Simulation summary

As measured, PdSe (P42/mbc) has a volume of 19.50 Å³/atom (153 K, diffraction). DFT (PBEsol) predicts that palladium(II) selenide (P42/mmc, No. 131) has a mean atomic volume of 21.4 A^3/atom. DFT (PBEsol) predicts that Mg6TeSeO12 (R-3, No. 148) has a mean atomic volume of 10.7 A^3/atom. DFT (PBEsol) gives ordered Si1.5Ge0.5N2O (P1, No. 1) a mean atomic volume of 12.4 A^3/atom. PET-MAD-S 1.6 (machine-learned potential) predicts that BaSrMg2 (Cm) has a mean atomic volume of 39.5 A^3/atom. rigid-ion Morse (force field) gives ordered Mg2.5Zn0.5SiO5 (C2/m, No. 12) a mean atomic volume of 10.7 A^3/atom. DFT (PBE) predicts that ordered ZnSe0.5S0.25Te0.25 (Pmm2, No. 25) has a mean atomic volume of 24.0 A^3/atom. Measurements on As2Se3 (C2/m) find a volume of 23.13 Å³/atom (diffraction). PBE+D3(BJ) gives arsenic triselenide (C2/m, No. 12) a mean atomic volume of 22.9 A^3/atom. PET-OMAD-S+D3(BJ) (machine-learned potential) gives Mg4SnSi3N8 (P3m1) a mean atomic volume of 11.3 A^3/atom. In the lab, CsPbI2Br (P21/m) shows a volume of 48.16 Å³/atom (295 K, diffraction). PBE+D3 gives CsPbI2Br (P4/mmm) a mean atomic volume of 48.0 A^3/atom. As measured, ZnSiO3 (C2/c) has a volume of 11.05 Å³/atom (diffraction). DFT (PBE) gives zinc metasilicate (C2/m, No. 12) a mean atomic volume of 10.7 A^3/atom. DFT (PBEsol) predicts that ordered Cd0.5Hg0.5S (Cm, No. 8) has a mean atomic volume of 25.1 A^3/atom. DFT-LDA gives ordered In0.75Al0.25As (Cm, No. 8) a mean atomic volume of 25.9 A^3/atom. PET-OMat-S+D3(BJ) (machine-learned potential) predicts that InTaS2Se2 (Pm, No. 6) has a mean atomic volume of 22.9 A^3/atom. DFT (PBEsol) gives InGa2Al3P3As3 (Cm, No. 8) a mean atomic volume of 22.3 A^3/atom. DFT (PBEsol) predicts that Cs3RbIrCuC4 (P3m1, No. 156) has a mean atomic volume of 27.3 A^3/atom. DFT (PBEsol) gives SnGeO4 (I41md) a mean atomic volume of 10.8 A^3/atom. PET-MAD-S 1.6 (machine-learned potential) predicts that ordered TiSi0.5Ge0.5 (C2/m, No. 12) has a mean atomic volume of 15.2 A^3/atom. DFT (PBEsol) predicts that FeRu (Fd-3m, No. 227) (remark: not the ground state) has a mean atomic volume of 12.1 A^3/atom. When Ca2N (R-3m) is measured, the volume is 24.02 Å³/atom (298 K, diffraction). DFT (PBEsol) predicts that dicalcium nitride (R-3m, No. 166) has a mean atomic volume of 23.2 A^3/atom. In the lab, AlAs (F-43m) shows a volume of 22.67 Å³/atom (diffraction). GFN1-xTB (tight binding) gives B3 aluminum arsenide a mean atomic volume of 21.7 A^3/atom. DFT (PBEsol) gives ordered Co2Hf0.5Zr0.5Si2 (Cmmm, No. 65) a mean atomic volume of 13.1 A^3/atom. Experiment gives Pd (Fm-3m) a volume of 14.75 Å³/atom (diffraction). DFT (PBEsol) gives Pd (Fd-3m) a mean atomic volume of 15.4 A^3/atom. Measurements on SiO2 (P41212) find a volume of 14.27 Å³/atom (296 K, diffraction). CHGNet 0.3.0 (machine-learned potential) gives alpha-cristobalite silica a mean atomic volume of 15.5 A^3/atom. In the lab, Si3N4 (P63/m) shows a volume of 10.39 Å³/atom (200 K, diffraction). r2SCAN meta-GGA predicts that β-Si3N4 (P63/m) has a mean atomic volume of 10.4 A^3/atom.